First-principles data

Bi2OS2, sheet by HSE06@PBE → theoretical smallest direct gap 1.298 eV
RbPbI3 (Pm-3m), at 2 GPa by HSE06@PBE → theoretical smallest direct gap 0.873 eV
ordered W₀.₅Mo₀.₅S₂ (#9) by PBE0@PBE → theoretical smallest direct gap 2.354 eV [measured: W0.5Mo0.5S2 (alloy, P63/mmc): smallest direct gap = 1.92 eV (80 K, reflectance)]
ZrSiN2O (Cc) by HSE06+D3(BJ)-ATM → theoretical smallest direct gap 4.709 eV
PbGe₃Se₄ (#6) by GW (G0W0@PBE) → theoretical smallest direct gap 1.219 eV
ordered Ge₀.₇₅Si₀.₂₅ (#187) by HSEsol → theoretical smallest direct gap 0.918 eV
Zn₂HfSnN₄ (#7) by PBEsol → theoretical smallest direct gap 1.153 eV
Sn2GeSiO8 (Cmm2), -1.5% biaxial strain in the (010) plane by HSE03 → theoretical smallest direct gap 3.056 eV
SnGa₂O₄ (#40) by LDA → theoretical smallest direct gap 2.992 eV
NaNO₂ (#44), -2.4% biaxial strain in the (100) plane by GW (G0W0@PBE) → theoretical smallest direct gap 6.809 eV [measured: unstrained NaNO2 (Imm2): optical gap = 3.22 eV (77 K, optical absorption onset)]
ordered Rb₀.₄K₀.₆Cl (#12), +2.4% biaxial strain in the (010) plane, other dimensions held by optB88-vdW → theoretical smallest direct gap 5.025 eV
ScGaO₃ (#155) by PBE → theoretical smallest direct gap 4.025 eV
ordered Ba₀.₅Sr₀.₅FCl (#74) by HSE06@PBE → theoretical smallest direct gap 7.103 eV
SnCdGe₂N₄ (#8) by PBE0@PBE → theoretical smallest direct gap 2.153 eV
LaSbIn₂O₆ (#164), at 6 GPa by HSE06@PBE → theoretical smallest direct gap 3.410 eV
BaMg₂P₂ (#164), -1.2% biaxial strain in the (10-10) plane by AM05 → theoretical smallest direct gap 1.702 eV
CrO₃ (#40), -1.2% biaxial strain in the (001) plane by vdW-DF2 → theoretical smallest direct gap 1.951 eV [measured: unstrained CrO3 (Ama2): optical gap = 2.0 eV (crystalline)]
LuNbO4 (Cmmm) by PBE → theoretical smallest direct gap 2.375 eV
GeO₂ (#9), +1.5% biaxial strain in the (001) plane by mBJ → theoretical smallest direct gap 5.932 eV [measured: unstrained GeO2 (rutile, P42/mnm): band gap = 4.68 eV (10 K, optical absorption)]
Zn2HgSeTe2 (I-4m2) by HSE06 → theoretical smallest direct gap 1.117 eV
MoSeS (#164), -1.6% biaxial strain in the (0001) plane by rev-vdW-DF2 → theoretical smallest direct gap 0.994 eV
NaMgAs (P4/nmm) by PBE0@PBE → theoretical smallest direct gap 2.288 eV
NaLi₂Bi₃S₆ (#12), +3% biaxial strain in the (010) plane by HSE06 → theoretical smallest direct gap 2.170 eV
GaAl2Sb3 (P3m1), at 3 GPa by GW (G0W0@PBE) → theoretical smallest direct gap 1.265 eV
Mn₂HfSnO₆ (#146) by PBE+U → theoretical smallest direct gap 2.219 eV
MgCdSe2 (P3m1) by LDA → theoretical smallest direct gap 1.271 eV
α-TeO₂ by HSE06@PBE → theoretical smallest direct gap 4.169 eV [measured: smallest direct gap = 3.79 eV (alpha-TeO2 (paratellurite), powder, diffuse reflectance spectroscopy)]
HfSi₅N₈ (#216) by WC → theoretical smallest direct gap 3.343 eV
ordered Mg₀.₅Zn₀.₅O (#115), +2.4% biaxial strain in the (100) plane by HSE06@PBE → theoretical smallest direct gap 3.367 eV [measured: Mg0.5Zn0.5O (alloy, P63mc): band gap = 4.5 eV (film)]
ordered Ga₁.₅Al₀.₅O₃ (#146), +2.4% uniaxial strain along [1-100] by optB88-vdW → theoretical smallest direct gap 3.347 eV [measured: Ga1.5Al0.5O3 (alloy, monoclinic beta, C2/m): band gap = 5.15 eV (film, XPS energy loss onset)]
YNbO₄ (#26) by HSE06@PBE → theoretical smallest direct gap 4.978 eV [measured: YNbO4 (C2/c): optical gap = 4.1 eV (absorbance spectrum)]
ScLuO₃ (#156) by HSE06 → theoretical smallest direct gap 5.816 eV